r2SCAN+D3(BJ) gives a sheet of In6Te3Se2S a calculated energy band gap of 1.8 eV. DFT-LDA predicts that arsenic replacing carbon in tetragonal Ti2CO2 (I-4m2, No. 119) (substituted fraction x = 1/5) (remark: doubtful) has a net spin magnetic moment per cell of 0.000 μ_B and a largest on-site spin moment of 0.000 μ_B. DFT (PBE) predicts that the (11-20) surface of K4NaCl5 (R-3m) (4.4 Å film) has a mean distance to the closest neighbouring atom of 2.898 Å, a slab thickness between the outermost nuclei of 2.164 Å and a shortest interatomic contact of 2.664 Å. PBE+D3(BJ) gives a sheet of CuSnO2 (P4mm) (1 layer) (remark: doubtful) a cleavage energy of 0.4 J m⁻². DFT (PBEsol) gives a (1 1 0)-oriented surface of zinc monoselenide (ZnSe) (film thickness 10.1 Å) a VBM depth below vacuum of 5.7 eV. Experiment gives it an ionisation energy of 6.82 eV ((110) face). DFT (PBEsol) predicts that trigonal yttrium scandium aluminum nitride (YScAlN3) (P3m1, No. 156) has an E_f of -1.6 eV per atom. DFT (PBE) predicts that a neutral missing molybdenum atom (6-fold site) in tetragonal molybdenum boride (Mo3B2) (P4/mbm, No. 127) (30-site supercell, μ_Mo at the Mo-rich limit) has an E_f of 2.6 eV. DFT (PBE) predicts that Na2HgO2 (I4/mmm) has a unit-cell parameter a of 3.464 Å, a cell parameter along the c axis of 13.43 Å, a density of 5.742 g/cm3, a mean distance to the closest neighbouring atom of 2.138 Å and a shortest interatomic contact of 1.991 Å. Experiment gives it a = 3.413, c = 13.3 Å (diffraction).